DFT results

tetragonal Tl$_{2}$CrFeF$_{6}$ (I4/mmm) was studied in optB88-vdW, where its highest spin moment of any atom equals 3.662 μB.
Within mBEEF, monoclinic OsClBr$_{3}$ (Cc) is found to have a highest spin moment of any atom of 1.401 μB.
Within r2SCAN meta-GGA, hexagonal Cr$_{2}$MoVN$_{4}$(11$\bar{2}$0) surface (P$\bar{6}$m2) (6.9 Å film) (remark: doubtful: differences from other cells or methods may come from unequal k-meshes, smearings or other settings) is found to have a highest spin moment of any atom of 2.696 μB.
trigonal VPt$_{2}$Se$_{6}$ (P$\bar{3}$1m) was studied in HSE06+D3(BJ), where its highest spin moment of any atom equals 1.863 μB.
Within HSE06 hybrid DFT, cubic Mg$_{2}$VO$_{4}$ (Fd$\bar{3}$m) is found to have a highest spin moment of any atom of 0.946 μB.
Within HSE03, the (100) surface of WCoPt2 (I4/mmm) (5.7 Å film) is found to have a highest spin moment of any atom of 2.087 μB.
MoBr4 (C2/m) was studied in r2SCAN+SOC, where its highest spin moment of any atom equals 0.899 μB and its maximum absolute local orbital moment equals 0.006 μB.
Within TM, Cd4Al15GeAs16S4 (R3m) (remark: doubtful: the moment doesn't fit the electron count, so bands are partly filled on this k-mesh) is found to have a highest spin moment of any atom of 0.109 μB.
Within HSE06 hybrid DFT, substitutional Ni on the Pt site ($\mathrm{Ni_{Pt}}$) (site 3 of 3) in tetragonal Pt$_{5}$Au (P4/mmm) (10% Ni) is found to have a highest spin moment of any atom of 1.434 μB.
cubic Mg$_{15}$BiTe$_{16}$ (I$\bar{4}$3m) was studied in DFT (PBEsol) (remark: doubtful), where its highest spin moment of any atom equals 0.079 μB.
Within r2SCAN+rVV10, a neutral Zr-on-Bi antisite (site 2 of 2) in CaBi2ZrO6 (R3) (30-atom cell) (remark: doubtful: differences from other cells or methods may come from unequal k-meshes, smearings or other settings) is found to have a highest spin moment of any atom of 0.194 μB.
NaCr3O8 (C2/m) was studied in r2SCAN+rVV10, where its highest spin moment of any atom equals 2.383 μB.
Within r2SCAN meta-GGA, cubic TaMnFeSn(110) surface (F$\bar{4}$3m) (12.9 Å film) is found to have a highest spin moment of any atom of 3.775 μB.
Within HSE06 hybrid DFT, monoclinic Fe$_{2}$BiSb$_{3}$F$_{16}$ (Cm) is found to have a highest spin moment of any atom of 3.633 μB and a ΔE$_{mix}$ vs. C2/m FeBi$_{2}$F$_{8}$ and C2/m FeSb$_{2}$F$_{8}$ of 9.009 meV/atom.
ReSi11N16 (P1) was studied in AK13, where its highest spin moment of any atom equals 0.880 μB.
cubic Mn$_{3}$SnC (Pm$\bar{3}$m) was studied in HSE06 hybrid DFT, where its highest spin moment of any atom equals 2.984 μB. In the lab, it shows an ordered moment of 2.4 μB (cubic antiperovskite, powder, for Mn, neutron diffraction).